Calculated properties

ordered ZnSe0.125Te0.875 in R3m, no. 160 was studied in r²SCAN, where its calculated band gap Eg equals 1.2 eV. In experiments on LaNbO4 (monoclinic fergusonite, C2/c), the band gap is 4.35 eV (powder, UV-vis diffuse reflectance). Within DD-r²SCANH, the lanthanum niobium oxide LaNbO4 in I41/amd, no. 141 is found to have a calculated lowest direct band-gap energy E_dir of 6.914 eV. Within GGA-PBEsol, Ba5In intermetallic in P4/mmm, no. 123 (+2% uniaxial strain parallel to [100]) is found to have a cell volume per atom of 52 Å^3/atom. the scandium gallium aluminum phosphide Sc3Ga2Al3P8 in Cmm2, no. 35 (biaxially strained by +1.6% in the (001) plane, cell otherwise fixed) was studied in r²SCAN, where its calculated band gap Eg equals 1.2 eV. In the lab, Cs2TeI6 (Fm-3m) shows a band gap of 1.5 eV (powder, 300 K, UV-vis absorption). vacancy-ordered double perovskite Cs2TeI6 was studied in PBEsol+SOC, where its calculated band gap Eg equals 1.2 eV. the lead magnesium zinc sulfide Pb2MgZnS4 in Pmm2, no. 25 was studied in r²SCAN, where its cell volume per atom equals 22 Å^3/atom. NbW7 intermetallic in P4/mmm, no. 123 (+3.6% uniaxial strain parallel to [110]) was studied in HSE, where its N(E) within ~0.2 eV of EF equals 0.295 states/eV per atom, its strain energy equals 27.77 meV atom⁻¹ and its σ (uniaxial, tension positive) equals 14.83 GPa. the chromium phosphide CrP in I41md, no. 109 (lattice parameters set to VP values) was studied in HSE, where its largest local magnetic moment (spin contribution) equals 1.917 μ_B. the barium palladium arsenide BaPd2As2 in C2/m, no. 12 (under 3 GPa) was studied in GGA-PBEsol (remark: doubtful), where its N(E) within ~0.2 eV of EF equals 0.462 states/eV per atom. Within r²SCAN, SnGe2SiO8 in P-4 is found to have a ΔHf of -2.0 eV per atom. Within HLE17, Sc3Ir4Zn in R-3m is found to have a calculated band gap Eg of 0.0 eV. Hf2Sn3S4Se6 in P3m1 (+1.5% biaxial strain in the (0001) plane, other dimensions held) was studied in B3LYP, where its calculated band gap Eg equals 1.7 eV. the cesium sodium rhodium fluoride Cs2NaRhF6 in Fm-3m, no. 225 was studied in r²SCAN, where its electron effective mass equals 2.08 m_e. the calcium manganese phosphide CaMn2P2 in I4/mmm, no. 139 ((001) in-plane biaxial strain of -1%) was studied in GGA-PBEsol, where its cell volume per atom equals 14 Å^3/atom. the cesium lithium osmium oxide CsLiOsO4 in I-4, no. 82 was studied in BLYP, where its cell volume per atom equals 23 Å^3/atom. CdAg2SiS2Se2 in C2, no. 5 (-0.8% uniaxial strain parallel to [010]) was studied in r²SCAN, where its electron effective mass equals 0.17 m_e.